At the DFT (PBE) level, CrB-type NiPr shows a cell volume per atom of 23 Å3/atom. When it is measured, the volume is 22.06 Å³/atom (diffraction).
At the revPBE+D3 level, CoBr2 [P-3m1] (remark: D3 may have made this false) shows a cell volume per atom of 23 Å3/atom.
At the B3LYP level, chrysoberyl (beryllium aluminate) shows a cell volume per atom of 8 Å3/atom. Experiment gives it a volume of 8.12 Å³/atom (298 K, diffraction).
At the r2SCAN meta-GGA level, cubic cesium lead chloride shows a cell volume per atom of 37 Å3/atom. Experimentally, it has a volume of 35.22 Å³/atom (diffraction).